DFT results

Ti₆O₇N₃ (space group Cm) by DFT (r2SCAN) => magnetic moment 0.0 μB per atom
Cd₂Be₃Se₄S(510) (space group Cmc2₁) by r2SCAN+rVV10 => surface energy 0.5 J/m²
Zn₅I₂O₁₂ (space group P312) by DFT (r2SCAN) => formation energy -0.9 eV per atom
Ge3Te2O12 (space group R-3), (10-14) surface by DFT (r2SCAN) => ionization energy 6.7 eV
KYTe2 (space group R-3m) by r2SCAN+rVV10 => volume 35 Å³ per atom
Ag2S (space group P212121) by DFT (r2SCAN) => volume 18 Å³ per atom; vs experiment: Ag2S (P21/c): volume = 18.93 Å³/atom (diffraction)
YHfB₄(101̄3) (space group P6/mmm) by DFT (r2SCAN) => work function 3.1 eV
Ca₃(PO₄)₂(001) (space group P2₁/c) by DFT (r2SCAN) => surface energy 0.5 J/m²
Hf₃N₄ (space group Pnma) by DFT (r2SCAN) => density 11.97 g/cm³, energy above competing phases 83 meV/atom, cohesive energy 7.25 eV/atom; vs experiment: Hf3N4 (cubic (c-Hf3N4), I-43d): density = 13.06 g/cm³
Lu₄Te₅ (space group I4/m) by DFT (r2SCAN) => magnetic moment 0.0 μB per atom
ordered CaHf₀.₅Ti₀.₅O₃ (space group P2₁/c) by r2SCAN+U => magnetic moment 0.0 μB per atom
Rb₄Bi₂Si₂O₇(CO₃)₂ (space group C2) by r2SCAN+rVV10 (remark: or more) => hole mass in the heaviest direction 50 mₑ